Calculated properties

(010)-oriented NbWO4 surface (space group Cmmm, no. 65), t_film = 14.1 Å; RPBE; work function φ: 4.75 eV
(111)-oriented Cu3Pt surface (space group Pm-3m, no. 221), t_film = 10.6 Å; SCAN (remark: doubtful: the k-mesh, or the interpolation on it, may be too coarse); work function φ: 5.12 eV
LiAg2, (001)-oriented film, film thickness ca. 14 Å, {0001} surface in the underlying hexagonal setting, Cd substitution at the outermost Ag positions; DFT-PBEsol; work function φ: 4.10 eV
(0001)-oriented omega-phase titanium surface, t_film = 9.3 Å; DFT-PBE; work function φ: 3.34 eV [expt.: Ti (P63/mmc): work function 4.45 eV ((0001) face)]
Ti2SiGe, (010)-oriented film, approximately 7 Å thick, indexed in the ordered unit cell, with Pb on the outermost Ge sites; DFT-PBEsol; work function φ: 4.19 eV
Zr4PtZn, (100)-oriented film, thickness ≈ 11 Å, indexed as {001} in the underlying tetragonal cell, Hf substituted for the outermost Zr; DFT-PBEsol; work function φ: 3.96 eV
(001)-oriented gold surface (space group Fm-3m, no. 225), t_film = 12.2 Å; DFT-PBE; work function φ: 5.17 eV [expt.: work function 5.47 eV (fcc, single crystal, (001) face)]
(10-10)-oriented PdNi surface (space group R-3m, no. 166), t_film = 5.4 Å; PW91; work function φ: 4.71 eV